| Crystal | Space group | Case | Theory | Remark | Result | observed |
|---|---|---|---|---|---|---|
| W₂PtSe₂Te₄ | P3m1 | with the lattice vectors of Cr₂PtSe₂Te₄ | rev-vdW-DF2 | doubtful | density of states within about 0.2 eV of the Fermi level 0.390 states/eV per atom | - |
| PdCrO₂ delafossite | - | - | GGA-PBE | not the ground state; doubtful | density of states within about 0.2 eV of the Fermi level 0.327 states/eV per atom; spin polarisation near the Fermi level 20.54 % | - |
| Fe₆GaSn | P6̄m2 | FM spin arrangement | LDA | - | density of states within about 0.2 eV of the Fermi level 0.573 states/eV per atom; spin polarisation near the Fermi level -29.84 %; largest spin moment on one atom 2.151 μB | - |
| TiMo2S6 | - | sheet, on the lattice of TiSn2S6 | PW91 | - | density of states within about 0.2 eV of the Fermi level 0.598 states/eV per atom | - |
| CaRu₂HfO₆ | R32 | - | GGA-PBEsol | - | density of states within about 0.2 eV of the Fermi level 0.536 states/eV per atom; spin polarisation near the Fermi level -50.13 %; largest spin moment on one atom 0.733 μB | - |
| Ru₃Co₂Ni | P4/mmm | - | GGA-PBE | - | density of states within about 0.2 eV of the Fermi level 1.512 states/eV per atom; spin polarisation near the Fermi level -30.29 %; largest spin moment on one atom 1.474 μB | - |
| δ-NbN | - | - | rev-vdW-DF2 | doubtful | density of states within about 0.2 eV of the Fermi level 0.460 states/eV per atom | - |
| Sr₂RuNbO₆ | P4/mmm | +0.8% (110) biaxial strain | GGA-PBE | - | density of states within about 0.2 eV of the Fermi level 0.244 states/eV per atom; spin polarisation near the Fermi level -44.66 %; largest spin moment on one atom 0.883 μB; energy relative to the unstrained cell 1.405 meV/atom; mean in-plane stress, positive in tension 2.311 GPa | - |
| ReNiP | P6̄2m | - | GGA-PBEsol | - | density of states within about 0.2 eV of the Fermi level 0.545 states/eV per atom | - |
| fcc Co | - | - | GGA-PBEsol | - | density of states within about 0.2 eV of the Fermi level 1.139 states/eV per atom; mean Fermi velocity 3.766 10⁵ m/s; spin polarisation near the Fermi level -74.10 %; shear modulus (Hill average) 114.5 GPa; Young's modulus (Hill average) 296.5 GPa; elastic constant C11 331.0 GPa | Young's modulus = 199.7 GPa (β (fcc), 298 K), C11 = 225 GPa (298 K); Co (P63/mmc): shear modulus = 75 GPa |
| TiS2 | P-3m1 | - | optB88-vdW | - | density of states within about 0.2 eV of the Fermi level 0.141 states/eV per atom | - |
| Ni | Fm-3m | - | GGA-PBE | - | density of states within about 0.2 eV of the Fermi level 1.662 states/eV per atom; mean Fermi velocity 2.833 10⁵ m/s; spin polarisation near the Fermi level -78.80 %; shear modulus (Hill average) 97.66 GPa; Young's modulus (Hill average) 252.5 GPa; elastic constant C11 284.0 GPa | shear modulus = 78 GPa (fcc), Young's modulus = 207 GPa (fcc, average), C11 = 250 GPa (298 K) |